First-principles data

HSE06 predicts that In<sub>2</sub>Sr<sub>3</sub>P<sub>4</sub> (No. 58) has a calculated band gap of 1.3 eV.
HSE06 gives rutile SnO2 (P42/mnm) a calculated band gap of 2.9 eV. When it is measured, the band gap is 3.6 eV (tetragonal).
HSE06 gives Sn<sub>3</sub>TiCa<sub>4</sub>Si<sub>4</sub>O<sub>20</sub> (No. 2) a calculated band gap of 5.2 eV.
HSE06 gives Al<sub>3</sub>LaO<sub>6</sub> (No. 15) a calculated band gap of 5.7 eV.
HSE06 gives GaBiTeO<sub>6</sub> (No. 149) a calculated band gap of 3.6 eV. As measured, GaBiTeO6 (P312) has a band gap of 3.49 eV (298 K, UV-vis diffuse reflectance).
HSE06 gives V<sub>2</sub>SrO<sub>5</sub> (No. 59) a calculated band gap of 3.3 eV.
DD-r2SCANH with spin-orbit coupling predicts that SeOF2 (Pca21) has a calculated band gap of 7.7 eV.
HSE06 gives Cd3Zn12RuSe16 (I-42m) a calculated band gap of 1.2 eV.
HSE06 gives CrCu<sub>2</sub>S<sub>4</sub> (No. 111) a calculated band gap of 1.1 eV.
DD-RSH-CAM with spin-orbit coupling predicts that orthorhombic InS has a calculated band gap of 1.9 eV. In experiments on it, the band gap is 1.9 eV (single crystal, 300 K, optical measurements).
DD-r2SCANH with spin-orbit coupling predicts that ZnSr<sub>2</sub>S<sub>3</sub> (No. 62) has a calculated band gap of 4.0 eV.
HSE06 gives NaGeTe2 (P-1) a calculated band gap of 1.2 eV.
HSE06 predicts that ordered Sr<sub>0.5</sub>Ca<sub>0.5</sub>O<sub>2</sub> (No. 5) has a calculated band gap of 5.1 eV.
DD-r2SCANH with spin-orbit coupling gives ordered AlSb<sub>0.125</sub>As<sub>0.875</sub> (No. 216) a calculated band gap of 1.8 eV.
G0W0 with spin-orbit coupling predicts that Be<sub>4</sub>CdTe<sub>5</sub> (No. 119) has a calculated band gap of 2.7 eV.
r2SCANh predicts that RbBiTe2 (R-3m) has a calculated band gap of 1.7 eV.